Simulation summary

[r2SCAN] ordered Zn₀.₂Cd₀.₈S₀.₄Se₀.₆ (R3m, no. 160): cell volume per atom = 26 A^3/atom
[r2SCAN] molybdenum tantalum vanadium carbide (MoTa₂VC₃) (R3m, no. 160): cell volume per atom = 11 A^3/atom
[PBEsol] AlB₂P₃ (P3m1, no. 156), -1.5% uniaxial strain along [0001]: cell volume per atom = 14 A^3/atom
[r2SCAN+rVV10] bcc W, +0.5% uniaxial strain along [111]: cell volume per atom = 16 A^3/atom [experiment: unstrained W (Im-3m): volume 15.85 Å³/atom (diffraction)]
[PBEsol] Ba2Hg (I4/mmm): cell volume per atom = 42 A^3/atom [experiment: volume 44.66 Å³/atom (diffraction)]
[PBEsol] ordered Hg₀.₂Zn₀.₈Se₀.₈Te₀.₂ (Imm2, no. 44): cell volume per atom = 25 A^3/atom
[r2SCAN] Ta5Re (P4/mmm): cell volume per atom = 17 A^3/atom
[rev-vdW-DF2] ZrRuIrAl intermetallic (F4̄3m, no. 216): cell volume per atom = 16 A^3/atom